Within vdW-DF-C09, BiCuBr2I2 (space group P2/m, monoclinic) (remark: doubtful: it includes the strain energy of another functional's geometry) is found to have a formation energy of -0.7 eV/atom.
rock-salt lanthanum monoarsenide (space group Fm-3m, cubic) was studied in DFT-PBE, where its formation energy equals -1.6 eV/atom. In the lab, LaAs (Fm-3m) shows a formation enthalpy of -73 kcal/mol (NaCl structure).
Within DFT (r2SCAN), Sc3InO6 (space group Pm, monoclinic) is found to have a shortest bond length from O to its first coordination sphere of 1.976 Å and a longest O–neighbour distance in the first coordination sphere of 2.307 Å.
Within PBE0@PBE, α-gallium mononitride (under biaxial strain of +2% in the (0001) plane) is found to have a computed lowest direct bandgap of 3.577 eV. Experimentally, unstrained GaN (wurtzite, P63mc) has a band gap of 3.5 eV.
carborundum (SiC) (space group P-6m2, hexagonal) was studied in optB88-vdW (remark: doubtful: it includes the strain energy of another functional's geometry), where its formation energy equals 1.2 eV/atom. Measurements on SiC (phase not stated) find a formation enthalpy of -15.2 kcal/mol, or -0.33 eV/atom.
Within GLLB-SC, BST 50/50 (BaSrTi2O6) (space group P4/mmm, tetragonal) (remark: doubtful) is found to have a hole effective mass mh* harmonically averaged over directions of 1.160 mₑ.
V2NbTa5C8 (space group P2/m, monoclinic) (+0.5% axial strain in the [100] direction) was studied in PET-MAD-S 1.6 (machine-learned potential), where its V/N equals 11 Å^3/atom.
Within DFT-PBEsol, stannite HgCu2GeS4 is found to have a formation energy of -0.3 eV/atom.
Within optB88-vdW, FeB-type TiSi (space group Pnma) (at 5 GPa) is found to have a density of electronic states g(E) within roughly 0.2 eV on either side of the Fermi level of 0.303 states/eV per atom.
GaInSb2 (space group P3m1, trigonal) was studied in PET-OMat-S (machine-learned potential) (remark: without LO-TO splitting), where its highest phonon wavenumber at q = 0 (without LO–TO splitting) equals 189 1/cm.
Within DFT-PBEsol, rutile magnesium difluoride (space group P4_2/mnm, tetragonal) (under biaxial strain of +1% in the (001) plane) is found to have a computed lowest direct bandgap of 6.663 eV. In experiments on unstrained MgF2 (P42/mnm), the optical gap is 11.8 eV (single crystal).
CuPt-ordered GaAlAs2 (space group R3m) was studied in DFT-PBE, where its formation energy equals -0.4 eV/atom.
Li (space group Im-3m) (started as bcc) was studied in DFT-PBEsol, where its length of lattice vector a equals 3.426 Å, its theoretical density equals 0.573 g/cm^3, its average nearest-neighbor distance ⟨dNN⟩ equals 2.967 Å and its shortest Li nearest-neighbor distance equals 2.967 Å. Experimentally, it has a = 3.51 Å (bcc, 298 K) and a density of 0.53 g/cm³.
ZrGeTi2O8 (space group P3, trigonal) (at a pressure of 8 GPa) was studied in DFT-PBE, where its computed energy gap equals 4.4 eV.
α-titanium ((0001) plane strained biaxially by +2.4%, remaining dimensions unchanged) was studied in DFT (LDA), where its density of electronic states g(E) within roughly 0.2 eV on either side of the Fermi level equals 1.097 states/eV per atom, its strain energy equals 16.38 meV per atom and its ⟨σ∥⟩ (tension positive) equals 6.365 GPa.
Within RPBE, BiPb2SbS6 (space group C2/m, monoclinic) is found to have a formation energy of -0.3 eV/atom.
lead hafnium oxide (PbHfO3) (space group P4mm, tetragonal) was studied in PET-OMAD-S (machine-learned potential), where its V/N equals 14 Å^3/atom. Measurements on PbHfO3 (Pbam) find a volume of 14.10 Å³/atom (100 K, diffraction).
TiYSc2O6 (space group R32) was studied in DFT-PBE, where its V/N equals 12 Å^3/atom.
Within PBE+D3(BJ), zirconium(III) chloride (ZrCl3) (space group P6_3/mcm, hexagonal) (under biaxial strain of -3.6% in the (10-10) plane) is found to have a V/N of 24 Å^3/atom. In the lab, unstrained ZrCl3 (C2/m) shows a volume of 40.84 Å³/atom (diffraction).
Within PBE+D3(BJ), W2S3Se (space group P3m1, trigonal) is found to have a lowest zone-center optical phonon frequency (negative if imaginary) of 28.55 1/cm, a ⟨ε∞⟩ of 12.08 and a directionally averaged long-wavelength refractive index of 3.475.
cubic trisodium bismuthide was studied in DFT-PBEsol, where its theoretical density equals 4.204 g/cm^3, its average nearest-neighbor distance ⟨dNN⟩ equals 3.291 Å, its length of lattice vector a equals 7.601 Å and its avg. NN distance at the Na site (8 neighbors) equals 3.291 Å. In the lab, Na3Bi (P63/mmc) shows a density of 3.7 g/cm³.
Within EAM (force field), Cu2NiCo2 (space group R3m, rhombohedral) is found to have a V/N of 11 Å^3/atom.
BiBaO2Br (space group I4mm, tetragonal) (-2% axial strain in the [110] direction) was studied in DFT-PBEsol, where its average transverse strain equals 0.522 %.
Mg2PBr (space group R3m, rhombohedral) was studied in DFT-PBE, where its computed energy gap equals 0.4 eV.